DFT-LDA predicts that Fe2SSe (P4mm) (remark: doubtful) has a formation energy of -0.48 eV per atom. r2SCAN meta-GGA gives HfZrO4 (P-4m2) (remark: doubtful: it includes the strain energy of another functional's geometry) a formation energy of -3.74 eV per atom. DFT (PBEsol) gives TiSiC$_{2}$ (#156) (P3m1 atomic arrangement with 38% mixed pairs) (remark: doubtful: it includes the strain energy of another functional's geometry) a formation energy of -0.11 eV per atom. DFT (PBEsol) predicts that ZrMn$_{6}$Al$_{3}$As$_{3}$ (#187) has a formation energy of -0.36 eV per atom. DFT (PBEsol) predicts that ScH2F (P4/mmm) has a formation energy of -1.45 eV per atom. r2SCAN meta-GGA gives ordered Ta$_{0.5}$Nb$_{0.5}$Si (#166) a formation energy of -0.14 eV per atom. DFT (PBE) gives ordered In$_{0.5}$Ga$_{0.5}$Sb (#156) a formation energy of -0.12 eV per atom. DFT (PBEsol) gives sodium zinc orthosilicate (#20) a formation energy of -2.19 eV per atom. r2SCAN meta-GGA gives ZnSiN2 (P3m1) (remark: doubtful: it includes the strain energy of another functional's geometry) a formation energy of -0.59 eV per atom. PET-OMat-S (machine-learned potential) predicts that HfW$_{2}$Si$_{6}$ (#12) has a formation energy of -0.32 eV per atom. WC gives Y$_{2}$Sc$_{3}$N$_{5}$ (#12) (remark: doubtful: it includes the strain energy of another functional's geometry) a formation energy of -2.18 eV per atom. Experimentally, NiWO4 (P2/c) has a formation enthalpy of -1127 kJ/mol. optB88-vdW gives NiWO4 (Cmmm) (spins ferromagnetic) a formation energy of -1.89 eV per atom.